Within GGA-PBE, cubic boron arsenide is found to have a low-frequency dielectric constant of 9.9.
Mg3Na2P2S in P4/mmm (keeping the Mg3Ag2P2S lattice) was studied in AM05, where its density of states N(E) averaged over approximately E_F ± 0.2 eV equals 0.229 states/eV per atom.
Within GGA-PBE, Zr3GeO8 in I-42m is found to have a calculated band gap E_g of 4.05 eV.
Within HSE, Na2NiO2 in P2_1/m is found to have a calculated band gap E_g of 3.48 eV.
CdMgS2 in P3m1 was studied in GGA-PBE, where its calculated minimum direct energy gap equals 1.835 eV.
Within HSE06@PBE, InGaS3 in R3c (remark: doubtful: the step to a band edge, which was taken from another method's bands, may not hold here) is found to have a calculated minimum direct energy gap of 1.080 eV. Experiment gives InGaS3 (P61) a band gap of 2.73 eV (imaging spectroscopic ellipsometry).
Be2CrCo in Fm-3m was studied in MACE-MPA-0 (machine-learned potential) (remark: without LO-TO splitting), where its highest optical phonon frequency at Γ equals 524 cm-1.
Within DFT-LDA, InGa3Al2P6 in P-4m2 is found to have a m_e* of 0.34 m_0.
Within vdW-DF-C09, MgAg2La in Fm-3m is found to have a compression modulus of 67 GPa.
NbWSe4 in P-6m2 (uniaxial ε_[1-100] = -4.5%, ε_⊥ = 0) was studied in GFN1-xTB (tight binding) (remark: doubtful: it relaxed to a cell whose proportions differ from the given one's by over 8%), where its density of states N(E) averaged over approximately E_F ± 0.2 eV equals 0.737 states/eV per atom, its strain energy E_s equals 14.05 meV/atom and its applied uniaxial stress (σ > 0 for tension) equals -5.547 GPa.
Zr6BSnSi in P-6 was studied in BLYP, where its density of states N(E) averaged over approximately E_F ± 0.2 eV equals 0.757 states/eV per atom.
Within GGA-PBEsol, BaCd2P2 in P-3m1 (ε_biax = +1% in the (11-20) plane, all other strains zero) is found to have a hole effective mass (harmonic mean over directions) of 0.134 m_0.
CSi3O8 in C2/m was studied in DFT-LDA, where its ε_∞ (isotropic average) equals 4.209 and its directionally averaged long-wavelength refractive index equals 2.052.
monoclinic gadolinium oxide in C2/m was studied in rigid-ion Morse (force field), where its atomic volume equals 14.8 A^3/atom. Experiment gives Gd2O3 (Ia-3) a volume of 15.70 Å³/atom (diffraction).
InGaN2 in Cm was studied in GGA-PBEsol, where its calculated minimum direct energy gap equals 0.429 eV. Measurements on In0.5Ga0.5N (alloy, wurtzite, P63mc) find a band gap of 1.75 eV (film, 295 K, optical absorption).
Within r2SCAN+SOC, a 2D sheet of TiSnSSe3 is found to have a work function of 5.93 eV.
Within DFT-LDA, Ti3O4Te2 in P-3m1 is found to have a calculated band gap E_g of 0.00 eV.
Within r²SCAN, C15 ScAl2 is found to have an atomic volume of 18.0 A^3/atom.
Mg6S4SeTe in P3m1 was studied in HSE06+D3(BJ)-ATM, where its calculated minimum direct energy gap equals 2.097 eV.
Within GGA-PBEsol, LaNi2Ge2 in I4/mmm (+1% uniaxial strain along [001], other dimensions held) (remark: without LO-TO splitting) is found to have a highest optical phonon frequency at Γ of 241 cm-1.
Within GGA-PBE, Rb7CrAs4 in Pmn21 is found to have an a-axis length of 10.76 Å, a lattice parameter b of 9.588 Å and a c lattice constant of 8.724 Å.
K2AuAlI6 in P4/mmm was studied in WC, where its density of states N(E) averaged over approximately E_F ± 0.2 eV equals 0.096 states/eV per atom.
Within r2SCAN+D3(BJ), trigonal selenium in P3_221 ((0001) biaxial strain, ε = -1%) (remark: doubtful) is found to have an a-axis length of 4.273 Å. Experiment gives unstrained Se (A8, P3121) a = 4.35, c = 4.96 Å.
NaLiTaNbO6 in R3 was studied in GGA-PBE (remark: doubtful: it includes the strain energy of another functional's geometry), where its heat of formation equals -2.63 eV atom⁻¹.
Within GGA-PBE, La2RuAlO6 in P4/mmm (remark: doubtful) is found to have a crystallographic density D_x of 7.068 g/cc, an a-axis length of 5.542 Å and a mean bond length between the Ru site and its 6 nearest neighbours of 1.997 Å.
Within r²SCAN, RhSn in P63/mmc is found to have an atomic volume of 19.0 A^3/atom. In the lab, RhSn (P213) shows a volume of 16.90 Å³/atom (diffraction).
Within GGA-PBEsol, SnSi2 in I-4m2 ((110) biaxial strain, ε = +0.8%) is found to have a strain energy E_s of 1.142 meV/atom and an average in-plane stress (σ_xx + σ_yy)/2 (tensile > 0) of 0.934 GPa.
EuFe2Ni3P3 in Cmcm was studied in PBE+U, where its magnetization M equals 0.76 μ_B/atom.
Within PW91, Hf2TaC3 in P-3m1 is found to have a density of states N(E) averaged over approximately E_F ± 0.2 eV of 0.232 states/eV per atom.
Within DFT-LDA, CaBaZr2O6 in Amm2 is found to have an energy relative to the P4/mmm phase of -37.26 meV/atom.
Within MACE-MPA-0 (machine-learned potential), AgPSe2 in C2/m (remark: doubtful: it relaxed to a cell whose proportions differ from the given one's by over 8%) is found to have an atomic volume of 24.1 A^3/atom.
dilead molybdate in C2/m (-2% [010] uniaxial strain) was studied in GGA-PBE, where its hole effective mass (harmonic mean over directions) equals 2.192 m_0, its strain energy E_s equals 1.293 meV/atom and its applied uniaxial stress (σ > 0 for tension) equals -1.039 GPa.